Simulation summary

According to GGA-PBE, calcium orthostannate (Ca2SnO4) (space group Pbam, No. 55) ([001] axis strained by -1.5%, remaining dimensions unchanged) (remark: without LO-TO splitting) has a highest optical phonon frequency at Γ of 588 cm^-1.
According to SevenNet-0 (machine-learned potential), HfSO5 (space group Pnma, No. 62) (remark: without LO-TO splitting) has a highest optical phonon frequency at Γ of 1220 cm^-1.
At the GGA-PBEsol level, Hg4Se3S (space group P-43m, No. 215) (with the lattice vectors of Cd4Se3S) (remark: without LO-TO splitting) shows a highest optical phonon frequency at Γ of 254 cm^-1.
At the SevenNet-l3i5 (machine-learned potential) level, Pb2YNbO6 (space group Fm-3m, No. 225) (remark: without LO-TO splitting) shows a highest optical phonon frequency at Γ of 794 cm^-1.
At the SevenNet-l3i5 (machine-learned potential) level, NiO (space group P42/mmc) (remark: without LO-TO splitting) shows a highest optical phonon frequency at Γ of 460 cm^-1. Experiment gives NiO (R-3m) a highest zone-centre phonon of 398.6 cm⁻¹ (295 K, infrared reflectivity).
At the GGA-PBE level, RuSi2 (space group Fm-3m, No. 225) (remark: without LO-TO splitting) shows a highest optical phonon frequency at Γ of 252 cm^-1.
According to r²SCAN, osmium (Os) (space group P6_3/mmc, No. 194) (+0.75% (0001) biaxial strain) (remark: without LO-TO splitting) has a highest optical phonon frequency at Γ of 221 cm^-1.
At the GFN1-xTB (tight binding) level, Sn4Ge7Si (space group P3m1) (remark: without LO-TO splitting) shows a highest optical phonon frequency at Γ of 291 cm^-1.
According to MACE-MPA-0 (machine-learned potential), NaBiSe2 (space group R3m) (remark: without LO-TO splitting) has a highest optical phonon frequency at Γ of 213 cm^-1.
At the PET-OMAD-S (machine-learned potential) level, ZrWC (space group Ima2, No. 46) (remark: without LO-TO splitting) shows a highest optical phonon frequency at Γ of 560 cm^-1.
At the GGA-PBEsol level, InSnTe2 (space group P4/mmm, No. 123) (-1% (001) biaxial strain) (remark: without LO-TO splitting) shows a highest optical phonon frequency at Γ of 100 cm^-1.
According to MACE-MPA-0+D3(BJ) (machine-learned potential), KScZr2O6 (space group P4/mmm, No. 123) (remark: without LO-TO splitting) has a highest optical phonon frequency at Γ of 842 cm^-1.
At the GGA-PBEsol level, Cs2HgSe (space group Fm-3m) (on the lattice of Cs2HgTe) (remark: without LO-TO splitting) shows a highest optical phonon frequency at Γ of 58 cm^-1.
At the GGA-PBEsol level, gallium (Ga) (space group Cmce, No. 64) (-4.5% (001) biaxial strain, out-of-plane dimension fixed) (remark: without LO-TO splitting) shows a highest optical phonon frequency at Γ of 274 cm^-1. When unstrained Ga (Cmce) is measured, the highest zone-centre phonon is 246 cm⁻¹ (Raman scattering).
According to PET-OMAD-S (machine-learned potential), B4AsSb3 (space group Amm2, No. 38) (remark: without LO-TO splitting) has a highest optical phonon frequency at Γ of 659 cm^-1.
At the PET-OMat-S (machine-learned potential) level, TiCrN (space group P3m1, No. 156) (remark: without LO-TO splitting) shows a highest optical phonon frequency at Γ of 605 cm^-1.
According to SevenNet-l3i5 (machine-learned potential), BaSrIrO4 (space group I4mm, No. 107) (remark: without LO-TO splitting) has a highest optical phonon frequency at Γ of 583 cm^-1.
At the MACE-MPA-0+D3(BJ) (machine-learned potential) level, PbBi2SnO6 (space group R3) (remark: without LO-TO splitting) shows a highest optical phonon frequency at Γ of 519 cm^-1.
According to MACE-MPA-0 (machine-learned potential), Ni2Ag3Al3 (space group P4mm) (remark: without LO-TO splitting) has a highest optical phonon frequency at Γ of 305 cm^-1.
According to PET-OMAD-S (machine-learned potential), niobium nitride (NbN) (space group I4_1md, No. 109) (-2.25% (001) biaxial strain) (remark: without LO-TO splitting) has a highest optical phonon frequency at Γ of 547 cm^-1.
At the LDA level, InBSb2 (space group P3m1, No. 156) (remark: without LO-TO splitting) shows a highest optical phonon frequency at Γ of 521 cm^-1.
According to RPBE, MgCdSe2 (space group R3m) (on the lattice of MgZnSe2) (remark: without LO-TO splitting) has a highest optical phonon frequency at Γ of 304 cm^-1.
According to GGA-PBEsol, hafnium titanate (HfTiO4) (space group P2_1/c, No. 14) (ε_[100] = +2%, uniaxial) (remark: without LO-TO splitting) has a highest optical phonon frequency at Γ of 787 cm^-1.
According to GGA-PBEsol, La2ScAlO6 (space group R-3) (remark: without LO-TO splitting) has a highest optical phonon frequency at Γ of 720 cm^-1.